DFT results

crystal	symmetry	system	functional	remark	result
trigonal Pt₂B	P3̄m1, no. 164	-	r2SCAN	-	atomic volume 13.2 Å³/atom
Li2BeGeSe4	I-4	-	HSE06	-	computed E_g 2.84 eV
triclinic Na₃LiW₂Mo₄Se₈	P1̄, no. 2	-	r2SCAN	with spin-orbit coupling	energy above the convex hull of competing phases 33 meV atom⁻¹
monoclinic YbSc₂ZrS₆	C2/m, no. 12	-	r²SCAN+rVV10	-	theoretical density 4.06 g cm⁻³; energy above the convex hull of competing phases -12 meV atom⁻¹; cohesive energy E_c 5.68 eV per atom; D(E_F) 0.32 per eV per atom
tetragonal Fe₁₅Co₁₂Cu₂Ga₃	P4̄m2, no. 115	-	r2SCAN	-	compression modulus 183 GPa
triclinic Cs₁₆Rb₈La₈H₄OF₄₂	P1, no. 1	site: La1	an estimate of Ce³⁺'s light (r²SCAN+U ΔSCF and a learned potential's force constants, scaled to measurement)	-	est. Ce(III) 5d-to-4f transition energy in emission 1.55 eV
trigonal ScIn₂TaO₆	P312, no. 149	-	r2SCAN	-	formation energy from the elements -2.64 eV per atom
monoclinic LaMoO₄	P2₁/c, no. 14	-	r²SCAN+U	-	net magnetization 0.00 Bohr magnetons per atom
triclinic TlSrPb₂SnV₃O₁₂	P1̄, no. 2	-	r2SCAN	-	theoretical density 5.79 g cm⁻³; energy above the convex hull of competing phases 17 meV atom⁻¹; cohesive energy E_c 5.29 eV per atom
hexagonal In₃W₂Se₇	P6̄, no. 174	(112̄5) surface plane	r²SCAN+rVV10	may be polar	surface energy γ 0.70 J/m^2
orthorhombic Ca₂SiSe₄	Pnma, no. 62	-	r2SCAN	-	formation energy from the elements -1.55 eV per atom
monoclinic AsPO₅	C2/c, no. 15	(100) surface plane	r²SCAN+rVV10	-	surface energy γ 1.08 J/m^2
orthorhombic Rb₂CaSnO₄	Pbcn, no. 60	-	r²SCAN+rVV10	-	formation energy from the elements -2.18 eV per atom
trigonal Co₃Ni₄Ga₅	P3̄m1, no. 164	neutral Co vacancy defect (Vac_Co), in the cobalt-rich limit	r2SCAN	-	formation enthalpy -0.17 eV
LiAl3As2S2	Pmc21	-	HSE06	-	computed E_g 2.62 eV
orthorhombic LiPaO₃	Cmcm, no. 63	-	r²SCAN+rVV10	-	atomic volume 11.3 Å³/atom
Cd2OF2	Ibca	-	r²SCAN+rVV10	-	shear modulus G 23 GPa; Young's modulus of elasticity 65 GPa
hexagonal Mg₃ZrS₄	P6₃/mmc, no. 194	(101̄1) surface plane	r2SCAN	may be polar	surface energy γ 1.06 J/m^2
Fe2Co3Al	P-3m1	-	r2SCAN	-	maximum local moment m_max 3.00 μ_B; μ_0M_s 1.71 T; abs(P(E_F)) 100 %; energy advantage of parallel spin alignment over the best alternative arrangement 142 meV per magnetic atom
hexagonal Cu₃P	P6₃/mmc, no. 194	(112̄0) surface plane	r²SCAN+rVV10	-	surface energy γ 1.01 J/m^2
monoclinic Bi₈Al₂CrSi₉O₃₆	Pm, no. 6	-	r2SCAN	-	formation energy from the elements -2.34 eV per atom
Co9Ge2Si	Immm	-	r2SCAN	-	theoretical density 8.76 g cm⁻³; energy above the convex hull of competing phases 23 meV atom⁻¹; cohesive energy E_c 4.67 eV per atom; D(E_F) 0.45 per eV per atom
monoclinic Ag₄PbHgZn₄(AsO₄)₆	C2, no. 5	(221̄) surface plane	r2SCAN	may be polar	surface energy γ 0.55 J/m^2
tetragonal Li₂HfGeO₅	P4/nmm, no. 129	-	HSE06	-	computed E_g 6.14 eV
triclinic K₁₂Zn₅GeS₁₂	P1, no. 1	-	HSE06	-	computed SOC-corrected band gap 2.54 eV; theoretical density 2.55 g cm⁻³; energy above the convex hull of competing phases 55 meV atom⁻¹
cubic K₂LiGdH₆	Fm3̄m, no. 225	-	r2SCAN	-	net magnetization 0.00 Bohr magnetons per atom
rhombohedral Na₃Ru₄O₁₂	R3̄, no. 148	-	r2SCAN	-	compression modulus 73 GPa
monoclinic LuHf₂Ta₄N₈	P2/m, no. 10	-	r2SCAN	-	atomic volume 11.8 Å³/atom
monoclinic TaSe₃	P2₁/m, no. 11	(101̄) surface plane	r²SCAN+rVV10	-	E_vac − E_F 5.21 eV
orthorhombic CsAgF₄	Cmc2₁, no. 36	-	HSE06	-	computed E_g 3.91 eV
monoclinic Tl₂HgCdInTa₃O₁₄	C2/c, no. 15	-	r²SCAN+rVV10	-	shear modulus G 69 GPa; Young's modulus of elasticity 182 GPa
trigonal Cs₂Sc₆S₉	P3̄1m, no. 162	-	r²SCAN+rVV10	-	formation energy from the elements -2.10 eV per atom